Simulation summary

| compound | symmetry | method | maximum fraction of atoms other than O and H dissolved or released as gas at pH 1 between −0.7 and 0.7 V [%] | PBR based on oxygen-containing solid products at the largest decomposition driving force (pH 1, −0.7 to 0.7 V) | highest energy above the Pourbaix hull at pH 1 for potentials from −0.7 to 0.7 V [eV atom⁻¹] |
|---|---|---|---|---|---|
| Bi2TeSe2 | Pnma, no. 62 | a Pourbaix diagram (r2SCAN+rVV10, with tabulated energies of ions and oxides) | 100 | 0.0 | 0.63 |